First-principles data

HSE12s predicts that Y3CuAl3Sn2 (space group P-62m) (remark: without LO-TO splitting) has a highest Γ-point phonon frequency of 290 cm-1.
PBEsol+D3(BJ) predicts that GeF4 (space group I-43m) (at 1 GPa) (remark: without LO-TO splitting) has a highest Γ-point phonon frequency of 714 cm-1.
GGA-PBEsol predicts that TiSi3C4 (space group Amm2) (remark: without LO-TO splitting) has a highest Γ-point phonon frequency of 806 cm-1.
EAM (force field) gives NiAg2Cu3 (space group P2/m) (remark: without LO-TO splitting) a highest Γ-point phonon frequency of 235 cm-1.
SevenNet-l3i5 (machine-learned potential) gives PdSn (space group Cmcm) (remark: without LO-TO splitting) a highest Γ-point phonon frequency of 139 cm-1.
GGA-PBEsol predicts that Sc2NiAs (space group Amm2) (-3% isotropic strain within the (001) plane) (remark: without LO-TO splitting) has a highest Γ-point phonon frequency of 295 cm-1.
rev-vdW-DF2 predicts that SbTeCl (space group P6_3mc) (remark: without LO-TO splitting) has a highest Γ-point phonon frequency of 214 cm-1.
r²SCAN predicts that Ti6IrBi (space group Pm-3) (+0.5% isotropic strain within the (001) plane) (remark: without LO-TO splitting) has a highest Γ-point phonon frequency of 317 cm-1.
r²SCAN predicts that MgZn2F6 (space group P-31m) (at 16 GPa) (remark: without LO-TO splitting) has a highest Γ-point phonon frequency of 572 cm-1.
GGA-PBEsol gives CaMgO2 (space group P4/nmm) (remark: without LO-TO splitting) a highest Γ-point phonon frequency of 676 cm-1.
GGA-PBEsol gives Al2S2Se (space group I4_1md) (remark: without LO-TO splitting) a highest Γ-point phonon frequency of 499 cm-1.
HSE predicts that Y2LuGaO (space group P4/mmm) (at 15 GPa) (remark: without LO-TO splitting) has a highest Γ-point phonon frequency of 550 cm-1.
GGA-PBEsol gives Ba3Ti2S7 (space group I4/mmm) (remark: without LO-TO splitting) a highest Γ-point phonon frequency of 331 cm-1.
r²SCAN gives HfTaNbC2 (space group Imm2) (remark: without LO-TO splitting) a highest Γ-point phonon frequency of 644 cm-1.
GGA-PBEsol predicts that CrB-type TaB (-0.8% isotropic strain within the (001) plane) (remark: without LO-TO splitting) has a highest Γ-point phonon frequency of 603 cm-1.
r²SCAN predicts that ordered ZnSn0.5Si0.5As2 (space group I-42m) (-1.6% isotropic strain within the (001) plane) (remark: without LO-TO splitting) has a highest Γ-point phonon frequency of 419 cm-1.
rVV10 gives C2ClNO (space group P-1) (remark: without LO-TO splitting) a highest Γ-point phonon frequency of 2221 cm-1.
HSEsol gives FeP (space group I41md) (remark: doubtful; without LO-TO splitting) a highest Γ-point phonon frequency of 414 cm-1.
DFT-LDA predicts that GaAl2BAs4 (space group P3m1) (remark: without LO-TO splitting) has a highest Γ-point phonon frequency of 624 cm-1.
GGA-PBEsol gives PdCoO2 delafossite (+1.6% isotropic strain within the (10-10) plane) (remark: without LO-TO splitting) a highest Γ-point phonon frequency of 651 cm-1. In the lab, unstrained PdCoO2 (delafossite, R-3m) shows a highest zone-centre phonon of 730 cm⁻¹ (single crystal).
GGA-PBEsol gives Mg4IrAuIn2 (space group P-6m2) (remark: without LO-TO splitting) a highest Γ-point phonon frequency of 298 cm-1.
GGA-PBEsol predicts that La2GeMoO8 (space group I-4) (remark: without LO-TO splitting) has a highest Γ-point phonon frequency of 879 cm-1.
PET-MAD-S 1.6 (machine-learned potential) gives Hf2PbC (space group P6_3/mmc) (+1.5% biaxial (0001) strain at constant perpendicular cell length) (remark: without LO-TO splitting) a highest Γ-point phonon frequency of 549 cm-1.
r²SCAN gives BeZn3STe3 (space group R3m) (remark: without LO-TO splitting) a highest Γ-point phonon frequency of 424 cm-1.
r²SCAN gives monoclinic Cu2SiS3 (space group Cc) (under uniaxial strain of +2.4% in the [001] direction) (remark: without LO-TO splitting) a highest Γ-point phonon frequency of 550 cm-1.
r²SCAN gives Ga3AlAs4 (space group P3m1) (remark: without LO-TO splitting) a highest Γ-point phonon frequency of 371 cm-1.
SevenNet-l3i5 (machine-learned potential) gives Be2PdO4 (space group Cmmm) (remark: without LO-TO splitting) a highest Γ-point phonon frequency of 667 cm-1.
HISS+SOC predicts that Ca6SnSe2S6 (space group Fm-3m) (remark: without LO-TO splitting) has a highest Γ-point phonon frequency of 303 cm-1.
rVV10 predicts that ordered GaTe0.75Se0.25 (space group P3m1) (at 4.5 GPa) (remark: without LO-TO splitting) has a highest Γ-point phonon frequency of 295 cm-1.
r²SCAN gives RePd2 (space group Cmcm) (same cell size and shape as ReNi2) (remark: without LO-TO splitting) a highest Γ-point phonon frequency of 367 cm-1.
HSE gives TaIr2B4 (space group Immm) (same cell size and shape as TaCo2B4) (remark: without LO-TO splitting) a highest Γ-point phonon frequency of 986 cm-1.
r²SCAN predicts that LaRuGe2 (space group R-3m) (on the lattice of LaNiGe2) (remark: without LO-TO splitting) has a highest Γ-point phonon frequency of 259 cm-1.